Calculated properties

With r2SCAN+rVV10, we obtain for Cs<sub>2</sub>LiScAs<sub>2</sub> [#115] an E<sub>form</sub> of -0.98 eV per atom.
Experimentally, Ga2O3 (monoclinic beta, C2/m) has a formation enthalpy of -2.26 eV/atom. With PBEsol, we obtain for gallia [#62] an E<sub>form</sub> of -1.93 eV per atom.
Calculations on Ta<sub>2</sub>NbN<sub>3</sub> [#189] with r²SCAN yield an E<sub>form</sub> of -1.34 eV per atom.
In the lab, AlN (hexagonal, P63mc) shows a formation enthalpy of -318 kJ/mol (298 K). Calculations on 4H-AlN [P63mc] with r²SCAN yield an E<sub>form</sub> of -1.62 eV per atom.